First-principles data

Measurements on CaF2 (Fm-3m) find a volume of 13.50 Å³/atom (100 K, diffraction). With revPBE+D3, we obtain for calcium difluoride (CaF₂) (Fm3̄m) a cell volume per atom of 14 Å^3/atom.
With r2SCAN0, we obtain for SmNbO4 (C2/c) (remark: of the electrons alone, at long wavelengths) an optical refractive index of 2.01 and a birefringence Δn of 0.0957.
Experimentally, Ni2MnIn (Fm-3m) has a = 6.071 Å (L2_1, X-ray diffraction). With HSE06+D3, we obtain for Ni₂MnIn (Fm3̄m) (remark: D3 may have made this false) a length of lattice vector a of 6.032 Å.
In experiments on AgF (Fm-3m), the band gap is 2.8 eV. With r2SCAN0, we obtain for NaCl-type argentous fluoride a calculated band gap Eg of 2.4 eV.
Calculations on Zn2PN3 (Cmc21) with OFR2 yield a calculated smallest valence-to-conduction band separation at the same k-point of 3.26 eV.
As measured, Ru (P63/mmc) has a bulk modulus of 319.1 GPa (hcp, powder, 300 K, XRD compression curve to 151 GPa). Calculations on hcp Ru (P63/mmc) with HSE yield a bulk elastic modulus of 368 GPa.
Calculations on Cu3SbSe4 (I-42m) with vdW-DF-cx yield a bulk elastic modulus of 66 GPa.
Calculations on double perovskite Ba2MgWO6 (Fm-3m) (on the r2SCAN structure) with G0W0@HSE06 yield a calculated band gap Eg of 5.1 eV.
Experimentally, MgWO4 (P2/c) has a = 4.688 Å (single crystal, 293 K, single-crystal X-ray diffraction, on the paper's own axes). Calculations on wolframite-type magnesium wolframate with HSE yield a length of lattice vector a of 4.691 Å, a cell parameter along the b axis of 5.686 Å, a lattice constant c of 4.918 Å and an interaxial angle β of 90.69 °.
In experiments on DyVO4 (I41/amd), the C66 is 15 GPa (tetragonal I4_1/amd, 298 K, Brillouin scattering). Calculations on zircon-type dysprosium orthovanadate with optB86b-vdW yield an elastic modulus C33 of 314 GPa, an elastic modulus C44 of 46.4 GPa and an elastic modulus C66 of 16.8 GPa.
When BaF2 (Fm-3m) is measured, the zone-centre LO phonon is 338 cm⁻¹ (fluorite, F1u mode, infrared). Calculations on cubic barium difluoride (Fm3̄m) with r2SCANh yield a highest zone-center phonon frequency with LO-TO splitting of 344 1/cm and an ωLO(q → 0) of 344 1/cm.
Experiment gives ZnGa2O4 (Fd-3m) a Young's modulus of 227 GPa (polycrystal). Calculations on cubic spinel zinc gallium oxide with SCAN yield an isotropic modulus of rigidity of 88.3 GPa, a Young's modulus (isotropic average) of 231 GPa, an isotropic Poisson ratio ν of 0.309, an elastic modulus C11 of 273 GPa, an elastic modulus C12 of 167 GPa and an elastic modulus C13 of 167 GPa.
In the lab, BaTiO3 (P4mm) shows a formation enthalpy of -1659.8 kJ/mol (298 K). Calculations on tetragonal perovskite barium metatitanate with HSE06+D3 yield a ΔEf of -3.3 eV per atom.
Experiment gives LaPdBi (F-43m) a = 6.82 Å. With GGA-PBE, we obtain for half-Heusler LaPdBi a length of lattice vector a of 6.956 Å.
As measured, C (Fd-3m) has a C44 of 578 GPa (single crystal, 300 K). With OFR2, we obtain for diamond (carbon) an elastic modulus C33 of 1046 GPa, an elastic modulus C44 of 556 GPa and an elastic modulus C66 of 556 GPa.
With BLYP, we obtain for Nd3Ni13B2 (P6/mmm) a ΔEf of -0.4 eV per atom.
In the lab, YNiSi3 (Cmmm) shows a Debye temperature of 466 K (orthorhombic Cmmm, single crystal, calorimetric, thermal relaxation calorimetry). Calculations on YNiSi₃ (Cmmm) with GGA-PBE yield a longitudinal wave velocity vl of 7.08 km s⁻¹, a transverse speed of sound of 4.27 km s⁻¹ and a Debye temperature TD of 552 K.
When CrBr3 (R-3) is measured, the optical gap is 1.48 eV (1.6 K, photoluminescence). Calculations on CrBr3 (R-3) with LAK yield a calculated smallest valence-to-conduction band separation at the same k-point of 2.27 eV.
As measured, ZnS (P63mc) has a shear modulus of 33.3 GPa (single crystal), a Young's modulus of 87.3 GPa (single crystal), a Poisson's ratio of 0.31 (single crystal), a C11 of 122 GPa (single crystal, ultrasonic), a C12 of 59 GPa (single crystal, ultrasonic) and a C13 of 45 GPa (single crystal, ultrasonic). With BLYP, we obtain for wurtzite zinc monosulfide (P6₃mc) an isotropic modulus of rigidity of 32.3 GPa, a Young's modulus (isotropic average) of 82.1 GPa, an isotropic Poisson ratio ν of 0.272, an elastic modulus C11 of 106 GPa, an elastic modulus C12 of 42.5 GPa and an elastic modulus C13 of 30.3 GPa.
With HSE, we obtain for LaSbS₂Br₂ (P2₁/c) a length of lattice vector a of 8.763 Å, a cell parameter along the b axis of 9.228 Å, a lattice constant c of 18.556 Å and an interaxial angle β of 103.15 °.
In experiments on SrWO4 (I41/a), a = 5.408 Å (X-ray powder diffraction). With PBE+D3, we obtain for scheelite SrWO4 (I41/a) a length of lattice vector a of 5.441 Å and a lattice constant c of 11.982 Å.
Experiment gives CoPdO2 (R-3m) a bulk modulus of 224 GPa (3-layer polytype, powder, high-pressure XRD to 10 GPa). With PET-OMat, Reuss's bound at 300 K, on a structure that the potential relaxed and DFT didn't, we obtain for delafossite palladium cobalt oxide a bulk elastic modulus of 162 GPa.
Calculations on Rb₃Ta₂AsS₁₁ (Cc) with PBE0 yield a ΔEf of -1.0 eV per atom.
In experiments on NaSb (P21/c), the band gap is 0.82 eV. Calculations on NaSb (P21/c) with B3LYP yield a calculated smallest valence-to-conduction band separation at the same k-point of 1.43 eV.
Calculations on mixed-valence perovskite CsAuBr₃ with GGA-PBEsol yield a ΔEf of -0.9 eV per atom.
Calculations on cubic barium zirconium oxide with PBE+D3 (remark: the highest polar mode's) yield a zone-centre transverse optical phonon frequency of 492 1/cm.
Experiment gives Bi4Ge3O12 (I-43d) a band gap of 4.1 eV (eulytite, 298 K, approximate value). Calculations on BGO (bismuth orthogermanate) with r2SCANh yield a calculated band gap Eg of 5.0 eV.
As measured, LaAuSb2 (P4/nmm) has a volume of 25.66 Å³/atom (diffraction). With PBE0, we obtain for LaAuSb2 (P4/nmm) a cell volume per atom of 26 Å^3/atom.
With LAK, we obtain for Ba₄B₁₁O₂₀F (Cmc2₁) (r²SCAN-relaxed geometry) a calculated band gap Eg of 5.4 eV.
In the lab, CoSb3 (Im-3) shows a shear modulus of 61 GPa (skutterudite, 298 K, 99% dense), a Young's modulus of 148 GPa (ultrasound and nanoindentation) and a Poisson's ratio of 0.23 (skutterudite, 298 K, 99% dense). Calculations on CoSb3 (Im-3) with MS2 yield an isotropic modulus of rigidity of 64.6 GPa, a Young's modulus (isotropic average) of 157 GPa, an isotropic Poisson ratio ν of 0.219, an elastic modulus C11 of 203 GPa, an elastic modulus C12 of 38.1 GPa and an elastic modulus C13 of 38.1 GPa.
Calculations on zinc chromite (ZnCr₂O₄) (Fd3̄m) (structure optimized with r2SCAN+U) with G0W0@r2SCAN+U yield a calculated smallest valence-to-conduction band separation at the same k-point of 4.27 eV.
Calculations on tellurium(IV) iodide (TeI₄) (I4₁/amd) with SCAN yield a cell volume per atom of 44 Å^3/atom.